1. Na-Ca-Al compound NaCaAl$_{4}$ in P6$_{3}$mc: r²SCAN formation energy -0.2 eV per atom
2. MoKrI$_{3}$ in P6$_{3}$/mmc: r2SCAN+rVV10 formation energy -0.3 eV per atom
3. Ti-Ag compound TiAg in P4/mmm: r²SCAN formation energy 0.1 eV per atom [experimental value: TiAg (P4/nmm): formation enthalpy -3.199 kJ/mol (powder, direct synthesis calorimetry)]
4. yttrium iron zinc silicide (Y$_{2}$Fe$_{2}$ZnSi$_{3}$) in Amm2: r²SCAN formation energy -0.6 eV per atom
5. scandium uranium sulfide (Sc$_{7}$U$_{2}$S$_{10}$) in Pm: r2SCAN+rVV10 formation energy -2.1 eV per atom
6. niobium vanadium sulfide (Nb$_{3}$VS$_{6}$) in P6$_{3}$22: r2SCAN+rVV10 formation energy -1.4 eV per atom
7. TaBO4 in I41/amd: r2SCANh formation energy -3.0 eV per atom
8. LiCa2Ge2 in P4/mbm: r²SCAN formation energy -0.6 eV per atom
9. Cr$_{4}$CN$_{3}$ in P$\bar{6}$m2: GGA-PBE formation energy -0.4 eV per atom
10. KCN in I4mm: r2SCAN+rVV10 formation energy -0.4 eV per atom [experimental value: KCN (Fm-3m): formation enthalpy -113 kJ/mol (298 K)]
11. Gd-Pt compound GdPt$_{2}$ in I4$_{1}$/amd: r²SCAN formation energy -1.0 eV per atom [experimental value: GdPt2 (Fd-3m): formation enthalpy -299.9 kJ/mol (powder, direct synthesis calorimetry)]
12. germanium monoarsenide (GeAs) in C2/m: r2SCAN+D4 formation energy 0.1 eV per atom
13. manganese nickel hydride (MnNi$_{4}$H$_{3}$) in Cm: r²SCAN formation energy -0.1 eV per atom
14. potassium copper fluoride (KCuF$_{4}$) in I4/mcm: r²SCAN formation energy -2.2 eV per atom
15. CsNaLa2O4 in Pm: r2SCAN+rVV10 formation energy -2.8 eV per atom
16. barium lutetium sulfide (Ba$_{2}$Lu$_{6}$S$_{11}$) in C2/m: r2SCAN+rVV10 formation energy -2.4 eV per atom
17. lanthanum cobalt oxide (La$_{4}$Co$_{4}$O$_{11}$) in P1: r2SCAN+U formation energy -2.5 eV per atom
18. barium erbium oxide (Ba$_{3}$Er$_{4}$O$_{9}$) in P3: r²SCAN formation energy -3.4 eV per atom
19. BeAl$_{2}$SeS$_{3}$ in R$\bar{3}$m: GGA-PBE formation energy -1.0 eV per atom
20. Ra$_{2}$BaPoO$_{6}$ in Fm$\bar{3}$m: GGA-PBEsol formation energy -2.1 eV per atom
21. Y-Pd compound Y$_{4}$Pd$_{3}$ in I$\bar{4}$3d: GGA-PBEsol formation energy -0.7 eV per atom
22. NaLiCO3 in P-6: r²SCAN formation energy -1.9 eV per atom
23. rubidium sodium lutetium bromide (Rb$_{2}$NaLuBr$_{6}$) in P2$_{1}$/c: r2SCAN+rVV10 formation energy -2.0 eV per atom
24. P$_{3}$O$_{2}$F$_{11}$ in P1, nonmagnetic calculation: r2SCAN+D4 formation energy -2.7 eV per atom
25. V2F7 in Pna21: r2SCAN+U+rVV10 formation energy -3.1 eV per atom
26. pyrochlore potassium tantalum oxide: GGA-PBE formation energy -2.6 eV per atom [experimental value: KTaO3 (perovskite, Pm-3m): formation enthalpy -1408 kJ/mol (powder, calorimetry)]
27. potassium tungsten molybdenum telluride (K$_{2}$W$_{3}$Mo$_{3}$Te$_{6}$) in P2$_{1}$/m: r2SCAN+rVV10 formation energy -0.4 eV per atom
28. Y-Ir-Pt-Ga compound YIrPtGa$_{2}$ in P4/nmm, nonmagnetic calculation: GGA-PBE formation energy -0.8 eV per atom
29. potassium ruthenium selenide (K$_{2}$RuSe$_{2}$) in Immm: r²SCAN formation energy -0.8 eV per atom
30. Li$_{2}$GeC$_{3}$Br$_{4}$ in P3m1: r2SCAN+rVV10 formation energy -0.8 eV per atom
31. Na3InF6 in Fm-3m: HSE formation energy -2.7 eV per atom
32. MnCl2 in P42/mnm: r2SCAN+U+rVV10 formation energy -1.6 eV per atom [experimental value: MnCl2 (R-3m): formation enthalpy -112 kcal/mol (298 K)]